Calculations on orthorhombic potassium ferrite (#33) with PBE+U yield an E_f of -1.79 eV atom⁻¹. Experiment gives KFeO2 (Pbca) a formation enthalpy of -691 kJ/mol (298 K, thermochemical tables).
With DFT-r2SCAN, we obtain for rhombohedral Fe8As (#148) an E_f of -0.04 eV atom⁻¹.